{"formula": "SrNbNO2", "sg": "I4cm, no. 108", "case": "-0.5% uniaxial strain along [110]", "xc": "DFT-HSE06", "length of lattice vector a [angstrom]": 5.548, "c-axis length [angstrom]": 8.669, "mass per unit volume [g/cm^3]": 5.639, "mean NN distance [angstrom]": 2.035, "shortest Nb–neighbor distance in the first coordination shell [angstrom]": 1.805, "maximum first-shell Nb–neighbour separation r_max [angstrom]": 2.021}
{"formula": "ReIr5", "sg": "Cmmm, no. 65", "case": "+1.5% biaxial strain in the (001) plane", "xc": "OFR2", "DOS within ~0.2 eV of EF [states/eV per atom]": 0.799, "strain energy Es [meV/atom]": 12.52, "mean in-plane stress (negative in compression) [GPa]": 9.429}
{"formula": "TiRhAs", "sg": "F-43m, no. 216", "xc": "optB86b-vdW", "atomic volume [Å3/atom]": 16.8, "lab value": "TiRhAs (Pnma): volume 14.88 Å³/atom (diffraction)"}
{"formula": "Ti2WNi", "sg": "P4/mmm, no. 123", "xc": "DFT-HSE06", "atomic volume [Å3/atom]": 14.7}
{"formula": "wurtzite CdTe", "sg": "P63mc", "case": "+1% uniaxial strain along [0001], other dimensions held", "xc": "bond-order (force field)", "remark": "without LO-TO splitting", "highest optical phonon frequency at Γ [cm^-1]": 183, "lab value": "unstrained CdTe (F-43m): highest zone-centre phonon 141 cm⁻¹ (Raman scattering)"}
{"formula": "Sn3InO", "sg": "Pm-3m, no. 221", "xc": "DFT-r2SCAN", "length of lattice vector a [angstrom]": 4.863, "mass per unit volume [g/cm^3]": 7.030, "mean NN distance [angstrom]": 2.633, "mean separation ⟨d⟩ between tin and its 2 closest neighbors [angstrom]": 2.432}
{"formula": "Ti3Si", "sg": "Pm-3m, no. 221", "xc": "DFT-r2SCAN", "unscreened plasma energy averaged over polarisation directions [eV]": 3.469, "orientationally averaged ρλ figure of merit [10⁻¹⁶ Ω m²]": 13.48}
{"formula": "Al2TaC3", "sg": "P-3m1", "case": "on the lattice of Zr2TaC3", "xc": "DFT-HSE06", "DOS within ~0.2 eV of EF [states/eV per atom]": 0.213}
{"formula": "Ni5PdSn2", "sg": "I4/mmm, no. 139", "xc": "DFT-PBEsol", "enthalpy of formation [eV/atom]": -0.26}
{"formula": "GaAlSb2", "sg": "R3m", "case": "+2.4% biaxial strain in the (0001) plane, other dimensions held", "xc": "DFT-r2SCAN", "mean NN distance [angstrom]": 2.690, "shortest Ga–neighbor distance in the first coordination shell [angstrom]": 2.683, "maximum first-shell Ga–neighbour separation r_max [angstrom]": 2.717}
{"formula": "TiSnO4", "sg": "I4_1md, no. 109", "xc": "r2SCAN+D3(BJ)-ATM", "total (electronic + ionic) dielectric constant": 81.9}
{"formula": "Sn3SSe3Te2", "sg": "P3m1, no. 156", "case": "on the lattice of Zr3SSe3Te2", "xc": "BEEF-vdW", "DOS within ~0.2 eV of EF [states/eV per atom]": 0.332}